WC-type MoN (space group P-6m2) was studied in LDA, where its mean density of states in a window of roughly ±0.4 eV centred on EF equals 0.526 states/eV per atom.
Within PBEsol, Co4NiPt (space group Pmn21) (2 + 2 superlattice) is found to have a mean density of states in a window of roughly ±0.4 eV centred on EF of 1.108 states/eV per atom, a spin polarization near EF of -56.53 % and a largest atomic spin magnetic moment of 1.688 Bohr magnetons.
tetragonal MgMnSe2 (space group P4/nmm) (superlattice, 4/4 stacking) was studied in PBEsol+SOC (remark: not the ground state), where its mean density of states in a window of roughly ±0.4 eV centred on EF equals 0.218 states/eV per atom, its largest atomic spin magnetic moment equals 4.292 Bohr magnetons and its largest orbital moment magnitude on any atom equals 0.015 Bohr magnetons.
Within TM, Rh6CoNi (space group P4/mmm) (1 + 1 superlattice) is found to have a mean density of states in a window of roughly ±0.4 eV centred on EF of 1.320 states/eV per atom, a spin polarization near EF of -4.37 % and a largest atomic spin magnetic moment of 1.939 Bohr magnetons.
tetragonal NbRu2Al (space group P4/mmm) was studied in HSE06, where its mean density of states in a window of roughly ±0.4 eV centred on EF equals 0.087 states/eV per atom.
Within r2SCAN+D3(BJ), TaSeS (space group R3m) (1 + 1 superlattice) is found to have a mean density of states in a window of roughly ±0.4 eV centred on EF of 0.475 states/eV per atom.
orthorhombic Pt5Pb (space group Cmmm) was studied in r2SCAN+SOC, where its mean density of states in a window of roughly ±0.4 eV centred on EF equals 0.764 states/eV per atom.
Within PBEsol, La2AuZnGe2 (space group P-6m2) is found to have a mean density of states in a window of roughly ±0.4 eV centred on EF of 0.663 states/eV per atom.
PdAuIn3 (space group P2/m) (1 + 1 superlattice) was studied in PBEsol, where its mean density of states in a window of roughly ±0.4 eV centred on EF equals 0.297 states/eV per atom.
orthorhombic IrGe (space group Pnma) was studied in optB88-vdW, where its mean density of states in a window of roughly ±0.4 eV centred on EF equals 0.527 states/eV per atom.
Within PBEsol, orthorhombic Eu2Zn4Si3Ge (space group Amm2) is found to have a mean density of states in a window of roughly ±0.4 eV centred on EF of 0.678 states/eV per atom, a spin polarization near EF of 58.81 % and a largest atomic spin magnetic moment of 6.773 Bohr magnetons.
Within r2SCAN, Zr4CoRh (space group P4/mmm) (1 + 1 superlattice) is found to have a mean density of states in a window of roughly ±0.4 eV centred on EF of 0.834 states/eV per atom, a spin polarization near EF of -0.82 % and a largest atomic spin magnetic moment of 1.528 Bohr magnetons.
Within vdW-DF2, tetragonal Ta5Cu (space group P4/mmm) is found to have a mean density of states in a window of roughly ±0.4 eV centred on EF of 1.029 states/eV per atom.
Within r2SCAN, monoclinic Ti2WAl2Ga (space group C2/m) is found to have a mean density of states in a window of roughly ±0.4 eV centred on EF of 0.623 states/eV per atom.
L1₂-ordered Pt3Ag was studied in HSE06, where its mean density of states in a window of roughly ±0.4 eV centred on EF equals 0.580 states/eV per atom.
tetragonal Ba4GeP (space group P4/mmm) was studied in r2SCAN+SOC, where its mean density of states in a window of roughly ±0.4 eV centred on EF equals 0.524 states/eV per atom.
Within LDA, cubic Ti3Sn (space group Pm-3m) is found to have a mean density of states in a window of roughly ±0.4 eV centred on EF of 1.535 states/eV per atom.
rhombohedral CrGeO2 (space group R-3m) was studied in PBEsol (remark: doubtful: the average over energy may be far from the value at the Fermi level itself, and can even change the other way), where its mean density of states in a window of roughly ±0.4 eV centred on EF equals 0.355 states/eV per atom and its spin polarization near EF equals 70.37 %.
monoclinic Pt3PdCoNiSi3Ge3 (space group Pm) (superlattice, 1/1 stacking) was studied in OFR2, where its mean density of states in a window of roughly ±0.4 eV centred on EF equals 0.187 states/eV per atom.
Within LDA, rhombohedral ScInSe2 (space group R3m) is found to have a mean density of states in a window of roughly ±0.4 eV centred on EF of 0.149 states/eV per atom.
Within PBEsol, orthorhombic TaTiIr10 (space group Pmmm) (superlattice, 1/1 stacking) is found to have a mean density of states in a window of roughly ±0.4 eV centred on EF of 0.745 states/eV per atom.
Within HSE06, CaAuZn (space group Pnma) is found to have a mean density of states in a window of roughly ±0.4 eV centred on EF of 0.439 states/eV per atom.
cubic MnVFeSi (space group F-43m) (superlattice, 1/1 stacking) was studied in HSE06 (remark: not the ground state; doubtful), where its mean density of states in a window of roughly ±0.4 eV centred on EF equals 0.474 states/eV per atom, its spin polarization near EF equals -39.91 % and its largest atomic spin magnetic moment equals 3.600 Bohr magnetons.
monoclinic Ti2TaMoCu2 (space group P2_1/m) (superlattice, 2/2 stacking) was studied in r2SCAN, where its mean density of states in a window of roughly ±0.4 eV centred on EF equals 0.699 states/eV per atom.
cubic Ti3Pt (space group Pm-3n) was studied in HSE06, where its mean density of states in a window of roughly ±0.4 eV centred on EF equals 0.837 states/eV per atom.
Within TM, cubic Cr2Rh (space group Fd-3m) is found to have a mean density of states in a window of roughly ±0.4 eV centred on EF of 0.874 states/eV per atom.
LuCrO4 (space group I41/amd) was studied in PBEsol, where its mean density of states in a window of roughly ±0.4 eV centred on EF equals 0.407 states/eV per atom, its spin polarization near EF equals 92.69 % and its largest atomic spin magnetic moment equals 0.905 Bohr magnetons.
Within r2SCAN, tetragonal MoPdCoNiGe2 (space group P4mm) (superlattice, 2/2 stacking) (remark: doubtful: the average over energy may be far from the value at the Fermi level itself, and can even change the other way) is found to have a mean density of states in a window of roughly ±0.4 eV centred on EF of 0.798 states/eV per atom.
TaCoIr (space group Pmma) (2 + 2 superlattice) was studied in SG4, where its mean density of states in a window of roughly ±0.4 eV centred on EF equals 0.637 states/eV per atom.
Within LDA, half-Heusler TmPtSb is found to have a mean density of states in a window of roughly ±0.4 eV centred on EF of 3.267 states/eV per atom, a spin polarization near EF of -85.20 % and a largest atomic spin magnetic moment of 1.472 Bohr magnetons.
orthorhombic Ta5VPdAu (space group Pmm2) (superlattice, 1/1 stacking) was studied in PBEsol, where its mean density of states in a window of roughly ±0.4 eV centred on EF equals 1.063 states/eV per atom, its spin polarization near EF equals 8.53 % and its largest atomic spin magnetic moment equals 0.748 Bohr magnetons.
When ZrN (Fm-3m) is measured, the shear modulus is 153 GPa (rock salt, average shear modulus), the Young's modulus is 510 GPa (fcc), the C11 is 471 GPa (rock salt), the C12 is 88 GPa (295 K, neutron scattering) and the C44 is 138 GPa (rock salt). B1 zirconium(III) nitride was studied in r2SCAN, where its mean density of states in a window of roughly ±0.4 eV centred on EF equals 0.321 states/eV per atom, its G_Hill equals 156.6 GPa, its VRH Young's modulus equals 392.4 GPa, its stiffness matrix element C11 equals 558.2 GPa, its stiffness matrix element C12 equals 117.5 GPa and its stiffness matrix element C44 equals 124.3 GPa.